First-principles data

Calculations on Ca(OH)2 in P-3m1 with HSE yield a calculated band gap of 6.13 eV.
With HSE, we obtain for HgCd$_2$Br$_6$ (mercury cadmium bromide) in C222 a calculated band gap of 3.08 eV.
Calculations on RbPd$_4$Si$_4$ (rubidium palladium silicide) in I4/m with r²SCAN yield a calculated band gap of 0.00 eV.
With HSE, we obtain for gallium oxide in P2$_1$ a calculated band gap of 4.06 eV. As measured, Ga2O3 (monoclinic, C2/m) has a band gap of 4.9 eV.
With DD-r2SCANH with spin-orbit coupling, we obtain for RbAu$_3$S$_2$ (rubidium gold sulfide) in P$\bar{3}$m1 a calculated band gap of 2.58 eV.
With HSE, we obtain for alpha-lithium hexafluoroaluminate a calculated band gap of 10.70 eV.
With HSE, we obtain for bismuth sulfoiodide in P3m1 a calculated band gap of 2.46 eV. Experiment gives BiSI (Pnma) a band gap of 1.51 eV (powder, diffuse reflectance).
With an optimally tuned hybrid, we obtain for C$_2$ON$_2$ in Cmcm a calculated band gap of 4.18 eV.
Calculations on Hf(SO$_4$)$_2$·4H$_2$O in Fddd with r2SCAN+rVV10 yield a calculated band gap of 5.31 eV.
With r²SCAN, we obtain for Li$_6$O$_2$(O$_2$) in C2/m a calculated band gap of 4.52 eV.
Calculations on RbSrSb (rubidium strontium antimonide) in Pnma with HSE06+D3 yield a calculated band gap of 2.25 eV.
Calculations on K5Ti3O6F5 in P21 with DD-r2SCANH yield a calculated band gap of 4.40 eV.